DFT results

* ordered Al0.25Ga0.75Sb [P-43m, #215]: DFT (PBE) average volume per atom 30.1 Å³ per atom
* E-phase TiNiSi, ε_biax = -2% in the (001) plane: DFT (PBEsol) calculated E_gap 0.00 eV
* C, isolated sheet, uniaxial strain εyy = +1.5%, y in-plane and ⊥ shortest lattice vector: r2SCAN meta-GGA energy relative to the unstrained structure 6.006 meV/atom, uniaxial membrane stress (negative in compression) 5.238 N/m
* ZrTaNb2N4 [Pmm2], -1.2% biaxial strain in the (001) plane: DFT (PBE) density of states within about 0.2 eV of the Fermi energy 0.312 states/eV per atom
* ordered MgSe0.8Te0.2 [I-4m2, #119]: DFT (PBE) volumetric mass density 3.317 g/cm3, average distance from each atom to its closest neighbor 2.624 Å, a-axis length 4.318 Å, c lattice constant 30.34 Å, Mg-site bond length averaged over the 4 nearest neighbours 2.640 Å
* W2SSe3 [P2/m], -1% biaxial strain in the (001) plane: TASK calculated minimum vertical band gap 1.479 eV
* CrSBr [Pmmn, #59], FM: DFT (PBEsol) total magnetic moment per atom 1.00 μB per atom [experiment: CrSBr (orthorhombic layered van der Waals, Pmmn): saturation moment per atom = 0.9167 μB (single crystal, in a saturating field, magnetization)]
* PtSnWTe6 [P3m1, #156]: rev-vdW-DF2 volumetric mass density 8.470 g/cm3, average distance from each atom to its closest neighbor 2.821 Å, a-axis length 3.959 Å, c lattice constant 18.25 Å, Te-site bond length averaged over the 3 nearest neighbours 2.826 Å
* ScHfNi4 [F-43m, #216]: PET-OMat-S (machine-learned potential) G_VRH 67.55 GPa, Hill Young's modulus EH 177.5 GPa, single-crystal elastic constant C11 229.4 GPa, single-crystal elastic constant C12 123.3 GPa, single-crystal elastic constant C44 79.40 GPa
* Ge5Si [P3m1], at 1.5 GPa: GW (G₀W₀@PBE) calculated minimum vertical band gap 1.073 eV
* tetragonal WSi2, ε_biax = -2.4% in the (001) plane: DFT (PBEsol) density of states within about 0.2 eV of the Fermi energy 0.098 states/eV per atom, energy relative to the unstrained structure 27.21 meV/atom, direction-averaged in-plane stress σip (positive for tension) -14.05 GPa
* Hf2Ge [I4/mcm, #140], ε_biax = -1.5% in the (100) plane: DFT (PBEsol) average volume per atom 18.3 Å³ per atom